DFT results

Within GGA-PBEsol, La3ZrIr2Rh2 (P4mm) (on the lattice of Y3ZrIr2Rh2) is found to have a computed band gap of 0.00 eV.

orthorhombic Y4P3Bi (Cmmm) was studied in r²SCAN, where its computed band gap equals 0.00 eV.

Within HISS+SOC, tetragonal SrSb4O6Br2 (I4/mmm) (under biaxial strain of +1.5% in the (001) plane, other dimensions fixed) is found to have a computed band gap of 1.30 eV.

triclinic CH3F2NOS (P-1) (-2% (100) biaxial strain) was studied in HISS, where its computed band gap equals 7.92 eV.

Within TM, orthorhombic In2Se (Fmm2) (at p = 1.5 GPa) (remark: doubtful: it relaxed to a cell whose proportions differ from the given one's by over 8%) is found to have a computed band gap of 0.00 eV.

orthorhombic Cu2GeSSe2 (Cmc2_1) (under +1.12% shear between [100] and [010]) was studied in GGA-PBEsol (remark: doubtful: the gap is so narrow that the bands may be crossed or inverted), where its computed band gap equals 0.10 eV.

double perovskite Ca3WO6 (+2.4% strain along [100], no Poisson relaxation) was studied in HSE, where its computed band gap equals 4.58 eV. Experimentally, unstrained Ca3WO6 (P21/c) has a band gap of 3.6 eV (powder, diffuse reflectance).

Within r²SCANh, tetragonal MgC2 (P4_2/mnm) (under biaxial strain of +3% in the (100) plane, other dimensions fixed) is found to have a computed band gap of 3.88 eV.

Within rMS-RPBEl, monoclinic Mg2VO3 (C2/m) is found to have a computed band gap of 1.22 eV.

Ag8Ni (I4/mmm) (+1.5% biaxial strain in the (001) plane) was studied in HSE, where its computed band gap equals 0.00 eV.

Within DFT-LDA, urea (CH4N2O) (P-421m) (at 3 GPa) is found to have a computed band gap of 4.99 eV. Experiment gives CH4N2O (P-421m) at ambient pressure an optical gap of 6.18 eV (optical data).

Within MN15, monoclinic Sn6H18F2N2Pd (C2/m) (at p = 6 GPa) is found to have a computed band gap of 4.25 eV.